Computed values

r2SCAN+rVV10 run on ordered Hg₀.₂₅Cd₀.₇₅Te (I4̄2m, No. 121), (110)-oriented surface finished: electron affinity χ from a semilocal functional = 4.65 eV, ionization potential (semilocal DFT) = 5.39 eV
r²SCAN run on BiAl53N54 (R3) finished: density ρ = 3.49 g/cm³, decomposition energy (negative if stable) = 41 meV per atom, E_coh per atom = 5.74 eV/atom
r²SCAN run on LaCo2Ga5 (Immm), (110) surface finished: workfunction = 3.5 eV
HSE run on Ga₂Se₃ (R3̄m, No. 166) finished: computed minimum direct band gap = 0.53 eV [observed: Ga2Se3 (α, sphalerite, F-43m): smallest direct gap 2.1 eV]
the study of a defect (r2SCAN, against HSE06's band edges) run on marcasite FeTe₂, Pd at the Fe position finished: mid-gap defect formation energy in the most favourable chemical-potential limit = 0.78 eV
r²SCAN run on Ni₂TlS₂ (I4/mmm, No. 139) finished: V/N = 18 Å3/atom [observed: volume 18.36 Å³/atom (diffraction)]
r2SCAN+rVV10 run on In₄HgTe₃ (P3̄m1, No. 164) finished: V/N = 34 Å3/atom
r2SCAN+U run on kagome-staircase V₂Ni₃O₈ finished: density ρ = 4.85 g/cm³, decomposition energy (negative if stable) = -24 meV per atom [observed: density 4.86 g/cm³ (powder, X-ray density, X-ray and neutron diffraction)]
r2SCAN+U+rVV10 run on Mn₂Bi₃O₆Cl (P2/c, No. 13) finished: density ρ = 6.99 g/cm³, decomposition energy (negative if stable) = 56 meV per atom
r2SCAN+rVV10 run on BeIrSr (P4/nmm, No. 129) finished: modulus of rigidity (G) = 20 GPa, elastic modulus = 51 GPa
r²SCAN run on Ni₂Fe₅ (I4/mmm, No. 139), (107)-oriented surface finished: surface formation energy = 2.4 J/m^2
r2SCAN+rVV10 run on Hf₃Ge (P4₂/n, No. 86), (210)-oriented surface finished: surface formation energy = 2.3 J/m^2
r²SCAN run on RhBa (P3̄m1, No. 164) finished: formation energy = -0.1 eV/atom
r²SCAN run on GeSeS (P2₁/c, No. 14) finished: density ρ = 3.69 g/cm³, decomposition energy (negative if stable) = 8 meV per atom, E_coh per atom = 3.46 eV/atom [observed: GeSeS (α): density 4 g/cm³]
BEEF-vdW run on YPdPb (P-62m) finished: formation energy = -0.7 eV/atom
r2SCAN+rVV10 run on Ho₅PbTe₅ (C2/m, No. 12) finished: V/N = 31 Å3/atom